Computed values

wurtzite AlN [P6_3mc], lattice parameters set to GaN values by GGA-PBEsol → polycrystalline shear modulus in the Voigt-Reuss-Hill approximation 115.7 GPa, Hill Young's modulus EH 273.9 GPa, single-crystal elastic constant C11 319.2 GPa, single-crystal elastic constant C12 80.09 GPa, single-crystal elastic constant C13 48.59 GPa; vs experimental value: unstrained AlN (P63mc): shear modulus 137 GPa (ceramic, 298 K), Young's modulus 340 GPa (ceramic, 98% AlN), C12 148.5 GPa (single crystal, ultrasonic pulse-echo), C13 98.9 GPa (single crystal, ultrasonic pulse-echo); unstrained AlN (wurtzite, P63mc): C11 410 GPa (300 K)
Ge3Si7 [Imm2] by r²SCAN → atomic volume 20.9 Å3/atom
HfTiO4 [Cmmm] by GGA-PBE → crystal density 6.881 g cm⁻³, avg. NN distance rNN 2.002 angstrom, lattice parameter along the a axis 6.682 angstrom, lattice parameter b 6.737 angstrom, cell parameter along the c axis 3.113 angstrom, mean bond length between the Hf site and its 6 nearest neighbours 2.081 angstrom; vs experimental value: HfTiO4 (Pbcn): density 7.21 g/cm³
grattarolaite (Fe3PO7) by DFT-LDA (remark: not the ground state) → highest spin moment of any atom 4.160 Bohr magnetons; vs experimental value: ordered moment 4.3 μB (rhombohedral, non-centrosymmetric, powder, for Fe)
LiLa2FeO6 [R-3], +2.4% isotropic strain within the (0001) plane by CHGNet 0.3.0 (machine-learned potential) → elastic strain energy 6.393 meV atom⁻¹, mean in-plane stress σ∥ (positive = tensile) 3.676 GPa
LuScMn4O8 [C2/m] by PET-OMat-S (machine-learned potential) (remark: not the ground state) → atomic volume 12.6 Å3/atom
CrGa4 [Immm] by GGA-PBE (remark: not the ground state) → density of states N(E) averaged over approximately EF ± 0.2 eV 0.551 states/eV per atom, spin polarisation in the vicinity of the Fermi level 8.91 %, highest spin moment of any atom 2.901 Bohr magnetons
LaMnSi2O7 [Cmme] by PBE+U → net magnetization 0.00 μ_B/atom
In2Ga2Se3Te [P3m1], strained +2.25% in shear between [11-20] and [1-100] by PBE+D3(BJ) → avg. NN distance rNN 2.599 angstrom, distance from selenium to the closest atom in its first coordination shell 2.528 angstrom, maximum first-shell Se–neighbour separation r_max 2.652 angstrom
LaYAl2O6 [I-42m], pressurized to 1.5 GPa by GGA-PBE → average electron effective mass 0.66 m_e
LiC [Immm], -1.5% isotropic strain within the (100) plane by DFT-LDA (remark: doubtful) → harmonic average of the effective mass of holes over crystal directions 1.743 m_e
Cd2In2O5 [P-3m1] by PBE+D3(BJ) → harmonic average of the effective mass of holes over crystal directions 1.635 m_e
Zn3In2S6 [P3m1] by PBE+D3(BJ) (remark: doubtful: the gap is so narrow that the bands may be crossed or inverted) → calculated band gap Eg 0.13 eV; vs experimental value: optical gap 2.74 eV (extrapolated as for an indirect gap, at room temperature, by diffuse reflectance, on a powder)
paraelectric hexagonal YGaO3 by GGA-PBEsol → harmonic average of the effective mass of holes over crystal directions 1.133 m_e, polycrystalline shear modulus in the Voigt-Reuss-Hill approximation 73.69 GPa, Hill Young's modulus EH 193.8 GPa, relative energy E_rel (reference: Pnma structure) 17.08 meV atom⁻¹, Poisson's ratio (Voigt–Reuss–Hill average) 0.315
WTe2, nanosheet, uniaxial strain of +3% in the sheet plane, transverse to the shortest primitive vector, no Poisson relaxation by GGA-PBEsol → density of states N(E) averaged over approximately EF ± 0.2 eV 0.201 states/eV per atom, elastic strain energy 11.82 meV atom⁻¹, σ2D (uniaxial, tensile positive) 3.442 N/m
D022 VAl3 [I4/mmm] by PET-OMat-S (machine-learned potential) → enthalpy of formation -0.28 eV/atom; vs experimental value: formation enthalpy -111 kJ/mol (at 298 K, by calorimetry)
wurtzite CdSe [P6_3mc], +1.5% isotropic strain within the (0001) plane by r²SCAN (remark: without LO-TO splitting) → highest phonon wavenumber at q = 0 (without LO–TO splitting) 182 1/cm
Zr2NbCN2 [Cm], Cm atomic arrangement with 56% mixed pairs by DFT-LDA (remark: doubtful: it includes the strain energy of another functional's geometry) → enthalpy of formation -1.36 eV/atom
LiAsO3 [R3m] by PBE0@PBE → calculated band gap Eg 3.15 eV
Pt4GeSi3 [R3m] by GGA-PBEsol → enthalpy of formation -0.52 eV/atom
Hf3SiO8 [P2/m], at 10 GPa by vdW-DF-C09 → harmonic average of the effective mass of holes over crystal directions 1.936 m_e
rutile-type MnF2 by HSE → calculated minimum vertical band gap 4.897 eV, highest spin moment of any atom 4.648 Bohr magnetons; vs experimental value: band gap 9.0 eV (rutile), ordered moment 5 μB (rutile, for Mn)
Ga2AlAs3 [Cc] by PBE+D3(BJ) (remark: doubtful: it includes the strain energy of another functional's geometry) → energy relative to the Imm2 ordering 0.002 meV atom⁻¹
Mg14AgSb [P-6m2] by SevenNet-l3i5 (machine-learned potential) → single-crystal elastic constant C44 8.33 GPa, Poisson's ratio (Voigt–Reuss–Hill average) 0.395, longitudinal wave velocity of the polycrystalline aggregate 4.482 km s⁻¹, speed of sound (shear waves, polycrystal) 1.867 km s⁻¹, Debye temperature from elastic constants 223.2 K
rhombohedral BiAlO3 [R3c] by GGA-PBEsol → enthalpy of formation -2.17 eV/atom
CdZnSn2O6 [R3] by DFT-LDA → harmonic average of the effective mass of holes over crystal directions 2.367 m_e, polycrystalline shear modulus in the Voigt-Reuss-Hill approximation 49.90 GPa, Hill Young's modulus EH 135.9 GPa, single-crystal elastic constant C11 301.6 GPa, single-crystal elastic constant C12 159.3 GPa
Ca3Hf3Pb2C2 [P-4m2] by GGA-PBEsol → atomic volume 20.5 Å3/atom
CdZnH4 [Cmmm] by SevenNet-l3i5 (machine-learned potential) → polycrystalline shear modulus in the Voigt-Reuss-Hill approximation 21.17 GPa, Hill Young's modulus EH 56.18 GPa
simple cubic Sb by rSCAN → atomic volume 29.6 Å3/atom; vs experimental value: volume 31.55 Å³/atom (diffraction)
B2NP [P-6m2] by rev-vdW-DF2 → polycrystalline shear modulus in the Voigt-Reuss-Hill approximation 43.59 GPa, Hill Young's modulus EH 112.7 GPa, single-crystal elastic constant C11 438.2 GPa, single-crystal elastic constant C12 229.3 GPa, single-crystal elastic constant C13 -0.06 GPa, single-crystal elastic constant C33 32.32 GPa
CsLuC2O6 [C2/c], pressurized to 5 GPa by MS2 → average electron effective mass 1.28 m_e
Nb3MoSi4 [Pm] by r²SCAN → density of states N(E) averaged over approximately EF ± 0.2 eV 0.525 states/eV per atom